{"compound": "Lu", "space_group": "P63/mmc", "system": "under uniaxial strain of +2% in the [0001] direction", "method": "PBE", "atomic volume [A^3/atom]": 29, "measured": "unstrained Lu (P63/mmc): volume = 29.50 Å³/atom (diffraction)"}